DFT results

According to OFR2, HfN<sub>2</sub>Zr (No. 164) has a D(E) averaged from about 0.2 eV below to about 0.2 eV above E<sub>F</sub> of 0.277 states/eV per atom.

At the r2SCAN meta-GGA level, CrHf<sub>2</sub>In (No. 123) shows a formation energy per atom of -0.05 eV/atom.

According to DFT-LDA, LuIr (P63/mmc) has a D(E) averaged from about 0.2 eV below to about 0.2 eV above E<sub>F</sub> of 0.960 states/eV per atom and a mean Fermi speed of 3.572 10⁵ m/s.

According to PET-MAD-S 1.6 (machine-learned potential), InRh<sub>4</sub>V<sub>4</sub>Zn<sub>3</sub> (No. 107) has a formation energy per atom of -0.38 eV/atom.

Measurements on unstrained Cr3Ge (A15, Pm-3n) find a = 4.632 Å. Measurements on unstrained Cr3Ge (cubic, Pm-3n) find a density of 7.68 g/cm³ (theoretical). At the r2SCAN meta-GGA level, A15 Cr<sub>3</sub>Ge (under biaxial strain of -4.5% in the (111) plane) shows a lattice constant a of 4.470 Å, a density of 8.542 g cm⁻³, a mean NN distance of 2.289 Å, a minimum distance from Cr to its nearest neighbors of 2.235 Å, a longest Cr–X distance (X = first-shell neighbor) of 2.871 Å and a strain perpendicular to the (111) plane of 3.694 %.

At the TASK level, As<sub>2</sub>In<sub>2</sub>KORb (No. 8) shows an electron effective mass of 0.37 m_0.

According to HSE06 hybrid DFT, Rb2TiCl4Br2 (I4/mmm) (+1.6% biaxial strain in the (001) plane) has an atomic volume of 31.5 Å³ per atom.

According to DFT (PBEsol), Ti2Ni2InBi (I-42d) has a formation energy per atom of -0.35 eV/atom.

At the HSE06 hybrid DFT level, Br<sub>6</sub>HfMn (No. 148) shows a total magnetic moment per atom of 0.62 μB per atom.

At the r2SCAN meta-GGA level, triclinic CaGe<sub>2</sub>O<sub>5</sub> (under biaxial strain of -2% in the (100) plane) (remark: doubtful: two programs disagree under PBEsol) shows a strain energy per atom of 8.899 meV/atom.

At the Stillinger-Weber (force field) level, CdHgSTe (No. 25) ((001) plane strained biaxially by +1.6%, remaining dimensions unchanged) shows a wavenumber of the lowest-lying optical phonon at the Brillouin zone centre (negative if imaginary) of 43.60 cm-1.

According to PET-MAD-S 1.6 (machine-learned potential), Bi<sub>2</sub>O<sub>6</sub>Sr (No. 162) (under biaxial strain of +4.5% in the (10-10) plane) (remark: without LO-TO splitting) has a top zone-centre optical mode of 553 cm-1.

According to HSE06 hybrid DFT, PtRh<sub>3</sub> (No. 123) has a formation energy per atom of -0.01 eV/atom.

According to r2SCAN meta-GGA, BiF<sub>6</sub>Sb (No. 38) (remark: doubtful) has a directionally averaged hole effective mass (harmonic mean) of 2.491 m_0.

In experiments on GeS2 (amorphous), the optical gap is 3.07 eV (298 K, Tauc gap). At the PBEsol0 level, GeS2 (P41212) shows a computed E<sub>gap</sub> of 3.55 eV.

At the OFR2 level, In<sub>2</sub>MgO<sub>6</sub>Sn (No. 146) shows a computed smallest valence-to-conduction band gap at the same k-point of 1.990 eV.

At the revTPSS level, FMg<sub>6</sub>NPbSn (No. 216) shows a computed E<sub>gap</sub> of 0.00 eV.

According to DFT (PBEsol), MoO<sub>2</sub>V (No. 166) has an atomic volume of 10.4 Å³ per atom.

At the rev-vdW-DF2 level, CoHfNiTa (No. 38) shows a D(E) averaged from about 0.2 eV below to about 0.2 eV above E<sub>F</sub> of 0.522 states/eV per atom and a mean Fermi speed of 3.206 10⁵ m/s.

Measurements on BaNbO3 (Pm-3m) at ambient pressure find a volume of 13.18 Å³/atom (diffraction). At the DFT (PBEsol) level, cubic BaNbO<sub>3</sub> (external pressure of 15 GPa) shows an atomic volume of 12.7 Å³ per atom.

According to r²SCAN+D4, Cl<sub>4</sub>I<sub>2</sub>Rb<sub>2</sub>Se (No. 87) has an electron effective mass of 0.40 m_0.

In experiments on PbS (Fm-3m), the smallest direct gap is 0.41 eV (rocksalt, 300 K, direct). At the r²SCAN-L level, galena (lead monosulfide) (No. 225) shows a computed smallest valence-to-conduction band gap at the same k-point of 0.707 eV.

According to r2SCAN meta-GGA, Nb<sub>4</sub>P<sub>3</sub>Rh<sub>4</sub>Sb (No. 215) has an atomic volume of 17.4 Å³ per atom.

At the SCAN+rVV10 level, AgRbS (No. 187) shows an electron effective mass of 0.13 m_0.

At the r2SCAN meta-GGA level, In<sub>2</sub>Te<sub>5</sub> (diindium pentatelluride) (No. 87) shows a c<sub>13</sub> of 7.98 GPa, a c<sub>33</sub> of 54.45 GPa, a c<sub>44</sub> of 11.51 GPa, a Poisson's ratio ν<sub>H</sub> in the Hill approximation of 0.172, an aggregate compressional wave velocity V<sub>P</sub> of 2.499 km s⁻¹ and an isotropic aggregate V<sub>S</sub> of 1.573 km s⁻¹.

At the DFT (PBEsol) level, As<sub>4</sub>Rh<sub>4</sub>SSe<sub>3</sub> (No. 146) shows an incompressibility of 155 GPa.

According to PET-OMat-S (machine-learned potential), AgBr<sub>4</sub>Cu<sub>2</sub> (No. 82) has an incompressibility of 14 GPa.

According to HSE03, InAl2BN4 (P-42m) (+3% biaxial strain in the (001) plane, other dimensions held) has a computed smallest valence-to-conduction band gap at the same k-point of 2.646 eV.

At the DFT (PBEsol) level, Al<sub>2</sub>Ga<sub>3</sub>N<sub>3</sub>P<sub>2</sub> (No. 160) (remark: without LO-TO splitting) shows a top zone-centre optical mode of 702 cm-1.

According to SevenNet-0 (machine-learned potential), Pb<sub>3</sub>S<sub>4</sub>Sn (No. 166) has an atomic volume of 26.6 Å³ per atom.

According to rVV10, F<sub>2</sub>O<sub>6</sub>P<sub>2</sub>Zr (No. 164) (remark: doubtful) has an electron effective mass of 1.08 m_0.

At the DFT (PBEsol) level, Mg<sub>4</sub>O<sub>7</sub>Zn<sub>3</sub> (No. 139) (under biaxial strain of -3% in the (001) plane) shows a computed E<sub>gap</sub> of 1.70 eV.